Simulation summary

## rutile OsO2
DFT-PBEsol results
elastic constant C33: 690.4 GPa
elastic constant C44: 103.0 GPa
Poisson's ratio (Hill average): 0.364

## 2H-CuInO2 (P63/mmc)
DFT-PBEsol results
elastic constant C33: 343.9 GPa
elastic constant C44: 17.70 GPa
Poisson's ratio (Hill average): 0.375
longitudinal speed of sound in a polycrystal: 5.377 km/s
transverse speed of sound in a polycrystal: 2.401 km/s
elastic Debye temperature: 338.3 K

## Zr2HfCN2 (#156)
DFT-PBEsol results
elastic constant C33: 460.2 GPa
elastic constant C44: 199.8 GPa
Drude plasma energy (mean over directions): 7.133 eV
Drude plasma energy (in the basal plane): 7.228 eV
Drude plasma energy (along c): 6.937 eV
resistivity times mean free path, ρλ (mean over directions): 8.793 10⁻¹⁶ Ω m²

## Ir2BaP2 (#139)
DFT-PBEsol results
elastic constant C33: 128.0 GPa
elastic constant C44: 31.10 GPa
Poisson's ratio (Hill average): 0.283
longitudinal speed of sound in a polycrystal: 4.307 km/s
transverse speed of sound in a polycrystal: 2.369 km/s
elastic Debye temperature: 292.4 K
lab value: Debye temperature 292 K (ThCr2Si2-type tetragonal, ceramic, calorimetric, low-temperature specific heat)

## W3Ta (P42/mmc)
DFT-r2SCAN results
elastic constant C33: 504.7 GPa
elastic constant C44: 73.68 GPa
Poisson's ratio (Hill average): 0.329
longitudinal speed of sound in a polycrystal: 4.854 km/s
transverse speed of sound in a polycrystal: 2.450 km/s
elastic Debye temperature: 320.6 K

## Al4Pt (#139)
DFT-PBEsol results
elastic constant C33: 209.4 GPa
elastic constant C44: 47.15 GPa
Drude plasma energy (mean over directions): 7.399 eV
Drude plasma energy (in the basal plane): 8.126 eV
resistivity times mean free path, ρλ (mean over directions): 9.406 10⁻¹⁶ Ω m²
resistivity times mean free path, ρλ (in the basal plane): 7.774 10⁻¹⁶ Ω m²

## ordered Ga0.5Al0.5P (#156), uniaxial strain ∥ [0001]: +1%
DFT-PBEsol results
elastic constant C33: 176.9 GPa
elastic constant C44: 38.39 GPa
energy relative to the unstrained cell: 1.024 meV/atom
uniaxial stress, positive in tension: 1.632 GPa
Poisson's ratio (Hill average): 0.258
longitudinal speed of sound in a polycrystal: 6.750 km/s

## wurtzite GaN, pressure: 12 GPa
DFT-PBEsol results
elastic constant C33: 443.4 GPa
elastic constant C44: 90.30 GPa
Poisson's ratio (Hill average): 0.306
longitudinal speed of sound in a polycrystal: 7.702 km/s
transverse speed of sound in a polycrystal: 4.071 km/s
elastic Debye temperature: 613.7 K
lab value: GaN (P63mc): Poisson's ratio 0.23 (biaxial strain, survey of literature data, x-ray lattice strain); GaN (P63mc) at ambient pressure: longitudinal speed of sound 7.8 km/s (from the single-crystal elastic constants), transverse speed of sound 4.44 km/s (from the single-crystal elastic constants); GaN (wurtzite, P63mc) at ambient pressure: C33 398 GPa, C44 101 GPa, Debye temperature 600 K